tetragonal Ta3W2Pt5 (No. 123) | GGA-PBE (remark: doubtful) | density of states within about 0.2 eV of the Fermi energy 0.708 states/eV per atom
tetragonal ordered Hf0.8Ti0.2N (No. 139) | revTPSS | density of states within about 0.2 eV of the Fermi energy 0.341 states/eV per atom
GeSbSe (Pnna) | PBE+D3(BJ) | distance from Se to its farthest first-shell neighbor 2.408 Å
TaVS5 (Amm2) | GGA-PBE | mean atomic volume 24.0 Å³/atom
6H-SiC (P63mc), at 12 GPa, started as P63mc (form 2) | PW91 (remark: doubtful: it includes the strain energy of another functional's geometry) | ΔH with respect to P63mc (form 1) -0.060 meV atom⁻¹
monoclinic lead hafnate (No. 8) | GGA-PBE | calculated band gap 1.56 eV [lab value: PbHfO3 (perovskite, Pbam): band gap 3.4 eV (optical measurement)]
B1 sodium bromide | LDA+SOC | CBM effective mass 0.30 mₑ
tetragonal Be3MgO4 (No. 121) | HSE | calculated band gap 7.71 eV
TiSiO4 (Cmmm) | SCAN | reciprocal of the direction-averaged inverse hole effective mass 1.774 mₑ
rhombohedral NaNCO (No. 160) | GGA-PBEsol (remark: without LO-TO splitting) | ω_max(Γ) 2268 cm⁻¹
trigonal ZrSi3O8 (No. 156) | r2SCAN+rVV10 | reciprocal of the direction-averaged inverse hole effective mass 1.679 mₑ
Al2O2Te (I4/mmm) | MACE-MPA-0 (machine-learned potential) | ΔH_f -1.86 eV per atom
rhombohedral YLu2AlN4 (No. 160) | r²SCAN | mean atomic volume 12.4 Å³/atom
MnFeCoNi (Pmm2) | PET-OMat-S (machine-learned potential) | mean atomic volume 10.7 Å³/atom
rock salt indium(III) nitride, +2.4% biaxial strain in the (001) plane, other dimensions held | MACE-MPA-0 (machine-learned potential) (remark: without LO-TO splitting) | ω_max(Γ) 217 cm⁻¹ [lab value: InN (F-43m): highest zone-centre phonon 457 cm⁻¹ (film, Raman scattering)]
orthorhombic ordered SrHf0.5Zr0.5O3 (No. 25), at 12 GPa | DFT-LDA | calculated band gap 3.55 eV
monoclinic Ti2InCN2 (No. 8) | PET-OMat-S (machine-learned potential) | lowest ω_opt(Γ) (< 0 if imaginary) 100.4 cm⁻¹
tetragonal SrPbRu2O6 (No. 121), +2% biaxial strain in the (110) plane | WC | magnetic moment 0.30 μ_B/atom
tetragonal CoNi2Cu2 (No. 139) | GGA-PBEsol | mean atomic volume 10.7 Å³/atom
cubic ZrNi4Zn (No. 216) | DFT-LDA | density of states within about 0.2 eV of the Fermi energy 0.583 states/eV per atom
Hf4TiCN4 (R3m), -0.75% uniaxial strain along [11-20] | GGA-PBE | average strain perpendicular to the loading direction 0.190 %
cubic Ba2NbRuO6 (No. 225) | GGA-PBE | mean atomic volume 13.5 Å³/atom
molybdenum diselenide, sheet, +1.2% uniaxial strain in its plane, at right angles to a shortest lattice vector | GGA-PBEsol | calculated band gap 1.54 eV
tetragonal ordered HfSn0.5Si0.5O4 (No. 119) | r²SCAN | mean atomic volume 11.9 Å³/atom
RuPtNiSi6 (P3m1) | PET-OMat-S (machine-learned potential) | second-order elastic constant C44 32.99 GPa
trigonal TiPb2S6 (No. 164), +1.5% biaxial strain in the (0001) plane, other dimensions held | PBE+D3(BJ) | average nearest-neighbour interatomic distance 2.616 Å | shortest Pb–X distance (X in the first shell) 2.673 Å | distance from Pb to its farthest first-shell neighbor 2.677 Å
tetragonal Pb2ZrSnO6 (No. 123) | MS2 (remark: doubtful: it includes the strain energy of another functional's geometry) | ΔH_f -2.08 eV per atom
cubic Cr2AgTe4 (No. 227), +1% biaxial strain in the (001) plane, other dimensions held | GGA-PBEsol | average nearest-neighbour interatomic distance 2.701 Å | shortest Te–X distance (X in the first shell) 2.700 Å | distance from Te to its farthest first-shell neighbor 2.705 Å
tetragonal aluminium tantalate (No. 115), at 12 GPa | PET-OMat-S+D3(BJ) (machine-learned potential) | mean atomic volume 9.4 Å³/atom [lab value: AlTaO4 (C2/m) at ambient pressure: volume 11.73 Å³/atom (diffraction)]
Cs2TaNbO6 (P4/mmm) | WC | ΔH_f -2.43 eV per atom
rhombohedral ordered In0.5Ga0.5As (No. 166), on the lattice of InGaSb2 | vdW-DF-cx | density of states within about 0.2 eV of the Fermi energy 0.744 states/eV per atom
tungsten disulphide, sheet, +1.5% uniaxial strain in its plane, at right angles to a shortest lattice vector | GGA-PBE | E(ε) − E(0) 2.825 meV atom⁻¹ | uniaxial stress (tension positive) 2.035 N/m